formula & space group & case & lab value & functional & remark & result \\
\hline
Hf2Ti3VN6 & Cm & +0.5% uniaxial strain along [001] & - & PBEsol & - & near-Fermi-level density of states (DOS, window half-width ≈ 0.4 eV) 0.405 states/eV per atom; strain energy Es 0.315 meV per atom; uniaxial tensile stress (negative in compression) 2.127 GPa \\
Cd4MnS5 & R3m & - & - & r²SCAN & - & theoretical band gap 0.89 eV \\
NiGeAs & F-43m & - & - & PBEsol & - & near-Fermi-level density of states (DOS, window half-width ≈ 0.2 eV) 0.588 states/eV per atom; average vF 6.125 10⁵ m/s \\
GeSi2O6 & C222 & 2 GPa & - & PBEsol & - & volume per atom 14.4 Å^3/atom \\
MgSnN2 & P-4m2 & - & MgSnN2 (alloy, Fm-3m): band gap = 2.3 eV & r2SCAN+D3(BJ) & - & theoretical direct band gap 1.175 eV \\
ZrSiC2 & P3m1 & ordered, space group P3m1, 25% unlike pairs & - & WC & doubtful: it includes the strain energy of another functional's geometry & energy difference ΔE with respect to the P63mc ordered configuration -62.40 meV per atom \\
TaReSe4 & P2/m & - & - & LDA (VWN) & - & near-Fermi-level density of states (DOS, window half-width ≈ 0.2 eV) 0.332 states/eV per atom \\
ordered PbS0.5Se0.5 & R-3m & - & PbS0.5Se0.5 (alloy, Fm-3m): band gap = 0.33 eV (300 K) & mBJ & - & theoretical direct band gap 0.941 eV \\
ordered Ga0.5Al0.5As & P3m1 & - & - & PBE & - & volume per atom 23.8 Å^3/atom \\
V2MnNi & P4/mmm & - & - & SevenNet-l3i5 (machine-learned potential) & - & bulk elastic modulus 166 GPa \\
Th2Sn3Bi3 & R-3m & +1.5% [0001] uniaxial strain & - & PET-OMat-S (machine-learned potential) & - & volume per atom 29.3 Å^3/atom \\
CuAl3 & R-3m & biaxial ε∥ = +1%, (11-20) plane & - & PBEsol & - & volume per atom 15.1 Å^3/atom \\
Al2Co & P4/mmm & - & - & LDA & - & volume per atom 14.2 Å^3/atom \\
ordered BaHf0.5Zr0.5O3 & P4/mmm & 3 GPa & - & PBEsol & - & lattice parameter a 4.140 angstrom; cell length c 8.282 angstrom; density 7.490 g/cm^3; nearest-neighbor distance averaged over all atoms 2.236 angstrom; shortest center-to-vertex distance in the Hf coordination polyhedron 2.057 angstrom; maximum first-shell bond length around hafnium 2.070 angstrom \\
Na6PBi & P-6m2 & (0001)-plane biaxial strain: +2.25%, cell clamped out of plane & - & PBEsol0 & - & theoretical band gap 0.92 eV \\
Mg2SnSe3 & Immm & - & - & PBEsol & - & theoretical band gap 0.55 eV \\
anti-K2NiF4-type Sr4P2O & - & - & - & PBEsol & - & theoretical direct band gap 1.235 eV \\
Ru5Ni & P-6m2 & - & - & PET-OMat-S (machine-learned potential) & - & volume per atom 13.4 Å^3/atom \\
PdNi5Al6 & C2/m & biaxial ε∥ = +1.5%, (010) plane & - & PBEsol & - & maximum first-shell bond length around nickel 2.544 angstrom; strain along the (010) plane normal -1.807 % \\
NbP & P-6m2 & - & NbP (tetragonal, I41md): density = 6.5 g/cm³ (298 K) & PBE & - & density 6.423 g/cm^3; nearest-neighbor distance averaged over all atoms 2.545 angstrom; lattice parameter a 3.328 angstrom; cell length c 3.338 angstrom; mean distance between the phosphorus site and the 6 closest atoms 2.545 angstrom \\
B1 CdS & - & - & CdS (F-43m): volume = 24.81 Å³/atom (diffraction) & PBE & - & volume per atom 20.7 Å^3/atom \\
gamma-Ca2SiO4 & - & (100)-plane biaxial strain: +2%, cell clamped out of plane & - & PET-OMat-S (machine-learned potential) & - & strain energy Es 7.515 meV per atom; mean in-plane stress σ∥ (positive = tensile) 4.054 GPa \\
α-LiBO2 & - & - & volume = 9.26 Å³/atom (diffraction) & PW91 & - & volume per atom 9.7 Å^3/atom \\
HfGe & F-43m & - & - & RPBE & - & volume per atom 29.1 Å^3/atom \\